First-principles data

Compound, Space group, experiment, Method, Result
GaAl₂Sb₂As, Imm2, -, PBE, transverse acoustic velocity vT in polycrystalline form 2.684 km s⁻¹; Debye temperature from elastic constants 292.4 K; hole conductivity effective mass (directional harmonic mean) 0.103 m0
Al₂AsSb, P3m1, -, LDA, transverse acoustic velocity vT in polycrystalline form 2.836 km s⁻¹; Debye temperature from elastic constants 319.5 K
Al3AsP2, P3m1, -, LDA, transverse acoustic velocity vT in polycrystalline form 4.025 km s⁻¹; Debye temperature from elastic constants 484.9 K
InAlPSb, Pmm2, -, PBE, transverse acoustic velocity vT in polycrystalline form 2.574 km s⁻¹; Debye temperature from elastic constants 281.0 K
GaAlSb₂, R3m, -, r2SCAN, transverse acoustic velocity vT in polycrystalline form 2.598 km s⁻¹; Debye temperature from elastic constants 278.8 K
AgTlTe, Pnma, -, r2SCAN, transverse acoustic velocity vT in polycrystalline form 1.164 km s⁻¹; Debye temperature from elastic constants 127.8 K
In2Ga3AlP6, P3m1, -, PBEsol, transverse acoustic velocity vT in polycrystalline form 3.221 km s⁻¹; Debye temperature from elastic constants 381.4 K
fcc Cu, -, "transverse speed of sound 2.25 km/s (torsion wave in bar), Debye temperature 343 K (compiled low-temperature limit)", PBEsol, transverse acoustic velocity vT in polycrystalline form 2.512 km s⁻¹; Debye temperature from elastic constants 373.7 K